Calculated properties

PBEsol gives the (100) surface of Ti2GeSi3 (C2) (8.4 Å film) a surface formation energy of 1.93 J/m^2.
PBE+D3(BJ) gives a two-dimensional structure of ordered Hf0.5Zr0.5S2 (C2/m, no. 12) (2-layer-thick film) a cleaving energy of 0.42 J/m^2.
LDA predicts that the (100) surface of GaAlAs2 (Pmn21) (8.1 Å film) (remark: doubtful: it includes the strain energy of another functional's geometry) has a surface formation energy of 0.84 J/m^2.
PW91 gives a (110)-oriented surface of bcc Fe (8.0 Å thin film) a density of states N(E) averaged over approximately EF ± 0.2 eV of 1.232 states/eV per atom, a degree of spin polarisation around EF of 13.19 % and a max. atomic spin moment ms of 2.466 μB.
r²SCAN+D3(BJ) gives ordered K4Sb0.5P2.5 (Amm2, no. 38) a density of states N(E) averaged over approximately EF ± 0.4 eV of 0.247 states/eV per atom.
PBEsol predicts that a (110)-oriented surface of sphalerite (ZnS) (15.2 Å thin film) has a surface formation energy of 0.54 J/m^2.
LDA gives In6Ga6As2PSb9 (P1, no. 1) (remark: doubtful: it includes the strain energy of another functional's geometry) a formation energy per atom of -0.14 eV/atom.
LDA predicts that a (110)-oriented surface of TaMo4 (I4/m, no. 87) (14.9 Å thin film) has a surface formation energy of 3.55 J/m^2.
PBEsol predicts that the (110) surface of full-Heusler Co2ZrGa (Fm-3m) (4.2 Å film) has a calculated energy band gap of 0.00 eV.
PBE gives a (11-20)-oriented surface of InN (9.0 Å thin film) a surface formation energy of 1.27 J/m^2.
PBE predicts that a (11-20)-oriented surface of In2CO (R3m, no. 160) (7.4 Å thin film) has an EA of 4.70 eV.
PBE0@PBE predicts that tetragonal HfO2 (with +3% equibiaxial strain applied parallel to (001)) has a calculated largest gap near EF of 6.700 eV and a calculated energy gap between occupied and unoccupied states of 6.700 eV. Measurements on unstrained HfO2 (monoclinic, P21/c) find a band gap of 5.7 eV.
r²SCAN gives lautite (CuAsS) (Pnma) an a-axis length of 11.34 Å, a unit-cell parameter b of 3.771 Å and a unit-cell edge length c of 5.410 Å. When it is measured, a = 11.347, b = 3.753, c = 5.453 Å (298 K, diffraction, on the paper's own axes).
LDA gives a (100)-oriented surface of IrPtGe2 (Pmn2_1, no. 31) (3.6 Å thin film) a calculated energy band gap of 0.00 eV.
PBE gives the neutral lanthanum vacancy (V(La)) in CsLaS2 (R-3m, no. 166) (biaxially strained by +2% in the (0001) plane (ordered-cell indices), supercell of 28 atoms) a total magnetic moment per cell of 2.992 μB and a max. atomic spin moment ms of 0.188 μB.
r²SCAN gives FeCoPd4 (Cm) a magnetization M of 1.09 μB per atom.
PBEsol gives Hf substituting for Ti (site 1 of 3) in TiMoN2 (P-6) (11.1% Hf) an a-axis length of 5.079 Å, a unit-cell edge length c of 5.562 Å, an average nearest-neighbor distance at the 6-coordinate dopant site of 2.142 Å and a relative change in volume per atom of 1.372 %.
r²SCAN gives tantalum incorporated on the niobium sublattice (Ta(Nb)) in Zr2NbC2N (P-3m1, no. 164) (1 out of 4) a ΔE_sub of -0.13 eV.
MACE-MPA-0 (machine-learned potential) predicts that Zn substituting for Ru in Ru (Fm-3m) (1 in 27) has a ΔE_sub of 0.23 eV.
PBE predicts that a (11-20)-oriented surface of WC-type NbN (5.9 Å thin film) has a surface formation energy of 2.80 J/m^2.
PET-OMat-S (machine-learned potential) predicts that Ni2PAs (C2/m) has a Voigt–Reuss–Hill shear modulus of 49.81 GPa and a Hill Young's modulus EH of 134.1 GPa.
Stillinger-Weber (force field) gives a (10-10)-oriented surface of hexagonal ZnSe (10.5 Å thin film) a surface formation energy of 0.82 J/m^2. Experiment gives ZnSe (F-43m) a surface energy of 0.6 J/m² ((110) face, fracture energy, fracture experiments).
MACE-MPA-0 (machine-learned potential) predicts that the (10-10) surface of wurtzite MgTe (P63mc) (8.0 Å film) has a surface formation energy of 0.27 J/m^2.
r²SCAN+D3(BJ) gives α-BeCl2 (Ibam, no. 72) (remark: doubtful) an a-axis length of 5.144 Å. As measured, it has a = 5.285, b = 9.807, c = 5.227 Å (diffraction, on the paper's own axes).
rev-vdW-DF2 gives chlorine incorporated on the sulfur sublattice (Cl(S)) (site 3 of 6) in MoReS3Se (Pm, no. 6) (with 8.33% chlorine) (remark: doubtful: the cells may differ in a second way, such as a distortion that only some of them made, so their differences needn't come from the stated change) a density of states N(E) averaged over approximately EF ± 0.4 eV of 0.348 states/eV per atom.
r²SCAN gives tin incorporated on the gallium sublattice (Sn(Ga)) in InGa2Al3P6 (Cm, no. 8) (1 out of 6) (remark: doubtful) a ΔE_sub of 1.99 eV.
r²SCAN gives a (110)-oriented surface of zinc-blende HgSe (6.5 Å thin film) an ionization energy of 5.50 eV. Experimentally, HgSe (F-43m) has an ionisation energy of 5.8 eV (photoelectric threshold).
HSE06@PBE predicts that Pb4SSeTe2 (Pmm2, no. 25) has a calculated largest gap near EF of 0.704 eV and a calculated energy gap between occupied and unoccupied states of 0.704 eV.
PBE+D3(BJ) gives NbOBrI (C2, no. 5) an a-axis length of 14.31 Å, a unit-cell parameter b of 3.885 Å, a unit-cell edge length c of 7.322 Å, a density of 5.331 g/cc, an average distance from each atom to its closest neighbor of 2.289 Å and a lattice angle β of the conventional cell of 104.8 deg.
HSE06@PBE gives a neutral Se interstitial in Zn3SeTe2 (P3m1) (24-atom cell) a calculated largest gap near EF of 1.730 eV and a calculated energy gap between occupied and unoccupied states of 1.730 eV.
vdW-DF-cx predicts that YNiPt4 (Cmmm, no. 65) (remark: doubtful: it includes the strain energy of another functional's geometry) has a formation energy per atom of -0.63 eV/atom.
PBE predicts that the neutral selenium vacancy (V(Se)) in ordered CdSe0.75S0.25 (P-43m, no. 215) (32-site supercell, all Δμ = 0 relative to the elemental phases) has a defect formation energy of 2.68 eV.